Simulation summary

| Compound | Space group | Theory | Atomic volume [Å^3/atom] | measured |
|---|---|---|---|---|
| Li8HgCd3Cl16 | #47 | r2SCAN+rVV10 | 20 | - |
| NbOs | Pm-3m | PBE | 16 | - |
| Mg(HSeO3)2 | P21/c | r2SCAN | 12 | - |
| BaMg2(SO4)3 | #167 | r2SCAN | 14 | - |
| RbRh2BiSb | #107 | PBE | 28 | - |
| NaSiBO4 | I-4 | r2SCAN | 11 | NaSiBO4 (P63): volume = 10.25 Å³/atom (diffraction) |
| Sr3YScO6 | R-3c | r2SCAN | 15 | - |
| Ti3As2S6 | #166 | r2SCAN | 21 | - |
| ThAu2Zn2 | #139 | PBE | 21 | - |
| LiSbF6 | #148 | r2SCAN | 13 | - |
| CeNi4Cd | #216 | r2SCAN | 14 | volume = 14.72 Å³/atom (diffraction) |
| NaZn(CO3)(OH) | #7 | r2SCAN | 10 | - |
| Mg3H | P63/m | r2SCAN | 18 | - |
| Na4Mg3Sb2O10 | P-1 | r2SCAN | 12 | - |
| CaRhGe | #129 | r2SCAN | 20 | - |
| PdBe3Al2 | R-3m | r2SCAN | 12 | - |
| ZnS2O6F2 | #148 | r2SCAN | 14 | - |
| CrVO4-type AlPO4 | - | r2SCAN | 10 | AlPO4 (P3221): volume = 12.88 Å³/atom (298 K, diffraction) |
| SrB2S4 | #148 | r2SCAN | 23 | volume = 21.93 Å³/atom (diffraction) |
| layered perovskite KLaTiO4 | - | r2SCAN | 14 | volume = 14.20 Å³/atom (298 K, diffraction) |
| PtTe | R-3m | r2SCAN+D4 | 24 | volume = 22.65 Å³/atom (diffraction) |
| PdPtF6 | #148 | r2SCAN | 13 | volume = 13.11 Å³/atom (diffraction) |
| Ti2Hg2C | #164 | r2SCAN | 16 | - |
| NaOH | #36 | r2SCAN+rVV10 | 10 | NaOH (P21/m): volume = 10.98 Å³/atom (diffraction) |
| BiCd2GaO6 | #146 | r2SCAN | 13 | - |
| LaHSe | #194 | r2SCAN+rVV10 | 20 | - |
| NbRuAs | #189 | r2SCAN | 15 | - |
| Zn4P6ON12 | #217 | r2SCAN | 11 | - |
| Mg3PCl3 | #221 | r2SCAN+rVV10 | 20 | - |
| CaYPd2 | #225 | PBE | 22 | - |
| Cs2S | Pnma | r2SCAN+rVV10 | 39 | volume = 39.93 Å³/atom (diffraction) |
| gamma-Zn3(PO4)2 | - | r2SCAN | 12 | Zn3(PO4)2 (C2/c): volume = 12.80 Å³/atom (diffraction) |